First-principles data

| Compound | Symmetry | Case | Functional | Remark | Result | expt. |
|---|---|---|---|---|---|---|
| Al1 Rh1 Ta1 Zn1 | F-43m, No. 216 | - | optB88-vdW | - | DOS near EF (about ±0.2 eV) 0.568 states/eV per atom; mean Fermi velocity ⟨vF⟩ 3.880 10⁵ m/s | - |
| Fe1 Rb1 S2 | C2/c, No. 15 | - | LDA | doubtful: it includes the strain energy of another functional's geometry | formation energy from the elements -0.90 eV/atom | - |
| GaAl2PAs2 | Immm | - | AM05 | - | DOS near EF (about ±0.2 eV) 0.400 states/eV per atom | - |
| V2WC2 | R3m | - | r2SCAN | - | phonon resistivity ρph perpendicular to c at T = 300 K 34.56 μΩ-cm; phonon contribution to the c-axis resistivity at 300 K 25.56 μΩ-cm; dimensionless electron–phonon coupling λel-ph 0.889; electron mean free path at 300 K 2.554 nm | - |
| C1 N1 V4 | C2/m, No. 12 | - | MS-PBEl | doubtful: it includes the strain energy of another functional's geometry | formation energy from the elements -0.70 eV/atom | - |
| H4 Lu2 S2 Sr1 | I4/mmm, No. 139 | +1% uniaxial strain along [100], other dimensions held | HSE06 | - | calculated energy gap 1.26 eV | - |
| Cu1 Na4 O2 Rb1 Se1 | P4/mmm, No. 123 | - | MACE-MPA-0 (machine-learned potential) | - | mean atomic volume 22.9 A^3/atom | - |
| dipotassium peroxide | P-6m2, No. 187 | - | DD-r²SCANH | - | calculated lowest direct band-gap energy E_dir 6.248 eV | - |
| Pb1 S1 Se1 Sn1 | P2/m, No. 10 | - | PET-OMat-S (machine-learned potential) | - | frequency of the lowest Γ-point optical mode (negative values denote imaginary frequencies) -68.04 cm^-1 | - |
| B1 In2 P3 | I-4m2, No. 119 | - | PBEsol | - | Debye temperature ΘD from the average sound velocity 362.0 K | - |
| As4 Hg1 In4 S1 | R3m, No. 160 | on the lattice of HgIn4P4S | r2SCAN | - | frequency of the lowest Γ-point optical mode (negative values denote imaginary frequencies) 15.33 cm^-1 | - |
| Ac1 K2 La1 S4 | P2/m, No. 10 | - | PBEsol | - | hole effective mass mh* harmonically averaged over directions 0.747 m_0; G_Hill 22.58 GPa; Young's modulus E in the Hill approximation 56.63 GPa; polycrystalline Poisson's ratio ν (Hill average) 0.254; longitudinal sound velocity vl (polycrystalline) 4.101 km s⁻¹ | - |
| NbNiCuIn | F-43m | - | HSEsol | without LO-TO splitting | maximum zone-center phonon frequency (no LO-TO splitting) 197 cm^-1 | - |
| Cs1 Ir1 Se2 | P63/mmc, No. 194 | - | LDA | - | formation energy from the elements -0.66 eV/atom | - |
| Cd4 Hg1 S1 Te4 | R3m, No. 160 | +0.8% biaxial strain in the (0001) plane | Stillinger-Weber (force field) | - | frequency of the lowest Γ-point optical mode (negative values denote imaginary frequencies) 28.99 cm^-1 | - |
| tellurium | P3121, No. 152 | -1% uniaxial strain along [0001] | PBEsol+D3(BJ) | doubtful: it relaxed to a cell whose proportions differ from the given one's by over 8% | mean atomic volume 30.9 A^3/atom | unstrained Te (P3121): volume = 34.00 Å³/atom (diffraction) |
| Au1 V1 | P4/nmm, No. 129 | - | HSE06 | doubtful: it includes the strain energy of another functional's geometry | formation energy from the elements -0.07 eV/atom | - |
| Ba1 Cd1 Ge1 | P63/mmc, No. 194 | - | r2SCAN | - | formation energy from the elements -0.58 eV/atom | - |
| Ag2 O5 Sc2 Se2 Sr3 | I4/mmm, No. 139 | - | r2SCAN | - | CBM effective mass 0.40 m_0 | - |
| Al1 Cu2 Sc1 Se4 | I-42m, No. 121 | +1% biaxial strain in the (001) plane | PBEsol | - | strain-induced change in total energy 0.944 meV/atom; mean in-plane normal stress in the tension-positive convention 0.675 GPa | - |
| Ir1 Mn1 Ni1 Ta1 | Pmmm, No. 47 | on the lattice of VMnIrNi | PBEsol+SOC | - | net magnetization 0.47 μ_B/atom | - |
| BaSrNi2O6 | Fm-3m | - | HSE06 | doubtful | mean atomic volume 11.7 A^3/atom | - |
| ScRh5 | Cmmm | - | HSEsol | - | calculated energy gap 0.00 eV | - |
| Au1 Y1 | Cmcm, No. 63 | - | HSE06 | - | frequency of the lowest Γ-point optical mode (negative values denote imaginary frequencies) 71.42 cm^-1 | - |